DFT results

DFT (PBEsol) gives ordered Mg0.25Cd0.75S (P-43m) (remark: without LO-TO splitting) a highest-frequency Γ mode without LO–TO splitting of 330 cm⁻¹. HISS predicts that alpha-FeSi2 (under biaxial strain of -1.6% in the (001) plane) (remark: without LO-TO splitting) has a highest-frequency Γ mode without LO–TO splitting of 603 cm⁻¹. rVV10 gives CoSbS4 (C2/m) (lattice fixed to that of CoAsS4) (remark: without LO-TO splitting) a highest-frequency Γ mode without LO–TO splitting of 372 cm⁻¹. rVV10 gives V2Se (P4/nmm) (lattice fixed to that of V2Te) (remark: without LO-TO splitting) a highest-frequency Γ mode without LO–TO splitting of 309 cm⁻¹. DFT (PBEsol) gives ZnAgAu2 (P4/mmm) (at p = 6 GPa) (remark: without LO-TO splitting) a highest-frequency Γ mode without LO–TO splitting of 195 cm⁻¹. r2SCAN+D3(BJ)-ATM predicts that Li5PS (P4/mmm) (remark: without LO-TO splitting) has a highest-frequency Γ mode without LO–TO splitting of 501 cm⁻¹. SevenNet-0 (machine-learned potential) gives RhAgCs2F6 (Fm-3m) (remark: without LO-TO splitting) a highest-frequency Γ mode without LO–TO splitting of 437 cm⁻¹. r2SCAN meta-GGA gives Cd4HgZnTe6 (P3m1) (remark: without LO-TO splitting) a highest-frequency Γ mode without LO–TO splitting of 180 cm⁻¹. DFT (PBEsol) gives ordered Ge0.375Si0.625C (P3m1) (remark: without LO-TO splitting) a highest-frequency Γ mode without LO–TO splitting of 911 cm⁻¹. HSE06 hybrid DFT predicts that PdCoTi2La (I4mm) (remark: without LO-TO splitting) has a highest-frequency Γ mode without LO–TO splitting of 275 cm⁻¹. DFT (PBEsol) predicts that ordered In0.5Al0.5P0.5Sb0.5 (R3m) ([1-100] axis strained uniaxially by +1.2%) (remark: doubtful: differences from other cells or methods may come from unequal k-meshes, smearings or other settings; without LO-TO splitting) has a highest-frequency Γ mode without LO–TO splitting of 419 cm⁻¹. optB88-vdW gives SnSrS2 (P4/mmm) (lattice fixed to that of CaSnS2) (remark: without LO-TO splitting) a highest-frequency Γ mode without LO–TO splitting of 273 cm⁻¹. PET-OMat-S (machine-learned potential) gives Ti2V3CN4 (P-6m2) (remark: without LO-TO splitting) a highest-frequency Γ mode without LO–TO splitting of 703 cm⁻¹. HSE06 hybrid DFT gives BiAg3 (Pmmn) (remark: without LO-TO splitting) a highest-frequency Γ mode without LO–TO splitting of 125 cm⁻¹. GFN1-xTB (tight binding) gives In3PAs2 (Imm2) (remark: without LO-TO splitting) a highest-frequency Γ mode without LO–TO splitting of 326 cm⁻¹. HSE06 hybrid DFT predicts that PtTa5 (Cmmm) (remark: without LO-TO splitting) has a highest-frequency Γ mode without LO–TO splitting of 185 cm⁻¹. r2SCAN meta-GGA predicts that Cu2ScLaO4 (P-3m1) (lattice fixed to that of YScCu2O4) (remark: without LO-TO splitting) has a highest-frequency Γ mode without LO–TO splitting of 795 cm⁻¹. HSE06 hybrid DFT gives Si2Ge3C (Imm2) (remark: without LO-TO splitting) a highest-frequency Γ mode without LO–TO splitting of 671 cm⁻¹. HISS gives L12 Ir3V (remark: without LO-TO splitting) a highest-frequency Γ mode without LO–TO splitting of 206 cm⁻¹. r2SCAN meta-GGA predicts that HfGeSe4 (I4_1/a) ([100] axis strained uniaxially by +2.4%) (remark: without LO-TO splitting) has a highest-frequency Γ mode without LO–TO splitting of 246 cm⁻¹. DFT (PBEsol) gives SnLaAl (P6_3/mmc) (remark: without LO-TO splitting) a highest-frequency Γ mode without LO–TO splitting of 317 cm⁻¹. PET-OMat-S (machine-learned potential) predicts that Zn5CuY (P4/mmm) (remark: without LO-TO splitting) has a highest-frequency Γ mode without LO–TO splitting of 221 cm⁻¹. r2SCAN meta-GGA predicts that ordered Ca2AsBr0.5I0.5 (R-3m) (applied [11-20]–[1-100] shear of +1.5%) (remark: without LO-TO splitting) has a highest-frequency Γ mode without LO–TO splitting of 238 cm⁻¹. HSE06 hybrid DFT predicts that ZnSn2N (P6_3/mmc) (lattice fixed to that of Ti2ZnN) (remark: without LO-TO splitting) has a highest-frequency Γ mode without LO–TO splitting of 376 cm⁻¹. DFT (PBEsol) predicts that BaHBrCl (Pm) (at p = 1 GPa) (remark: without LO-TO splitting) has a highest-frequency Γ mode without LO–TO splitting of 4126 cm⁻¹. HISS predicts that L12 Ir3Ta (Pm-3m) (at p = 8 GPa) (remark: without LO-TO splitting) has a highest-frequency Γ mode without LO–TO splitting of 208 cm⁻¹. r2SCAN meta-GGA gives TeO2 (Fdd2) (remark: doubtful: it relaxed to a cell whose proportions differ from the given one's by over 8%; without LO-TO splitting) a highest-frequency Γ mode without LO–TO splitting of 762 cm⁻¹. When TeO2 (P41212) is measured, the highest zone-centre phonon is 786 cm⁻¹ (at 85 K, by Raman scattering, on a single crystal). r2SCAN meta-GGA gives SrClI (P4/nmm) (remark: without LO-TO splitting) a highest-frequency Γ mode without LO–TO splitting of 212 cm⁻¹. PET-OMAD-S (machine-learned potential) predicts that Ga3B2P3Sb2 (R3m) (under biaxial strain of +1% in the (0001) plane) (remark: without LO-TO splitting) has a highest-frequency Γ mode without LO–TO splitting of 684 cm⁻¹. DFT (PBEsol) predicts that Al2ScZn (F-43m) (remark: without LO-TO splitting) has a highest-frequency Γ mode without LO–TO splitting of 283 cm⁻¹. DFT (PBEsol) predicts that wurtzite SiGe (P63mc) (+2.4% shear strain between [11-20] and [0001]) (remark: without LO-TO splitting) has a highest-frequency Γ mode without LO–TO splitting of 404 cm⁻¹. Experimentally, Si0.5Ge0.5 (diamond-type random alloy, Fd-3m) has a highest zone-centre phonon of 490 cm⁻¹ (film, 300 K, Raman scattering). rVV10 gives PtSnTiSe6 (P3m1) (remark: without LO-TO splitting) a highest-frequency Γ mode without LO–TO splitting of 250 cm⁻¹.